Calculated properties

We ran r2SCAN+D3(BJ) on 1T-TiS2 in P-3m1 (-1% uniaxial strain along [11-20]) and found that its mean atomic volume is 18.9 A^3/atom. As measured, unstrained TiS2 (P-3m1) has a volume of 18.96 Å³/atom (diffraction). When CaFeOS in P21 (-1.2% biaxial strain in the (100) plane) is calculated with PET-OMat-S+D3(BJ) (machine-learned potential), the mean atomic volume is 17.7 A^3/atom. Experimentally, unstrained CaFeOS (P63mc) has a volume of 17.29 Å³/atom (293 K, diffraction). When roquesite (copper indium sulfide) ((100) in-plane biaxial strain of -2%) is calculated with PET-MAD-S 1.6 (machine-learned potential), the mean atomic volume is 21.0 A^3/atom. As measured, unstrained CuInS2 (I-42d) has a volume of 21.22 Å³/atom (diffraction). We ran MACE-MPA-0 (machine-learned potential) on Sr2NbO4 in I4/mmm and found that its mean atomic volume is 15.0 A^3/atom. We ran rVV10+SOC on AlGa3P2Sb2 in Cmm2 (+3% uniaxial deformation along [001]) and found that its mean atomic volume is 25.8 A^3/atom. We ran r²SCAN on Be2SSe in P-4m2 (-0.8% uniaxial deformation along [110]) and found that its mean atomic volume is 15.8 A^3/atom. We ran r²SCAN on AcK2S4Sb in P2/m and found that its mean atomic volume is 28.7 A^3/atom. When Hg2Se3TeZn2 in P-4m2 is calculated with r²SCAN, the mean atomic volume is 27.3 A^3/atom. When Ga2BP3 in Imm2 is calculated with LDA, the mean atomic volume is 16.7 A^3/atom. When Cd3Zn2Se2Te3 in Imm2 is calculated with Stillinger-Weber (force field), the mean atomic volume is 29.1 A^3/atom. We ran HSE on BiGa2Sb in P-4m2 and found that its mean atomic volume is 30.4 A^3/atom. When Si6TaV2 in C222 is calculated with optB88-vdW, the mean atomic volume is 13.6 A^3/atom. We ran GGA-PBEsol on In2SnTe in I-42d and found that its mean atomic volume is 35.9 A^3/atom. We ran r²SCAN on AlAuZr in Amm2 and found that its mean atomic volume is 18.5 A^3/atom. When AlAs4In3 in P3m1 ((0001) in-plane biaxial strain of +1.5%) is calculated with LDA, the mean atomic volume is 26.7 A^3/atom. When Ba2CInSr in P4/mmm is calculated with GGA-PBEsol, the mean atomic volume is 32.9 A^3/atom. When N2Ti3Zr in Imma (under 8 GPa pressure) is calculated with r2SCAN+D3(BJ), the mean atomic volume is 12.6 A^3/atom. When bismuth indate (BiInO3) in R-3 is calculated with GGA-PBEsol, the mean atomic volume is 14.4 A^3/atom. In the lab, BiInO3 (Pna21) shows a volume of 13.99 Å³/atom (diffraction). We ran mBEEF on W6PtAg in Pm-3 and found that its mean atomic volume is 15.4 A^3/atom. We ran PET-OMAD-S (machine-learned potential) on SrTaP2O8 in C2/m (-1% biaxial strain in the (001) plane) and found that its mean atomic volume is 13.4 A^3/atom. When InAl4N2P3 in R3m is calculated with GGA-PBEsol, the mean atomic volume is 17.2 A^3/atom. When SrTiPt2Ga in I-4m2 (-0.5% biaxial strain in the (001) plane) is calculated with PET-OMAD-S (machine-learned potential), the mean atomic volume is 19.6 A^3/atom. We ran PBE0-1/3 on InO8Rh3Sr2 in R3m and found that its mean atomic volume is 13.9 A^3/atom. We ran GGA-PBEsol on K2SnTe4Zn2 in C2/m and found that its mean atomic volume is 31.7 A^3/atom.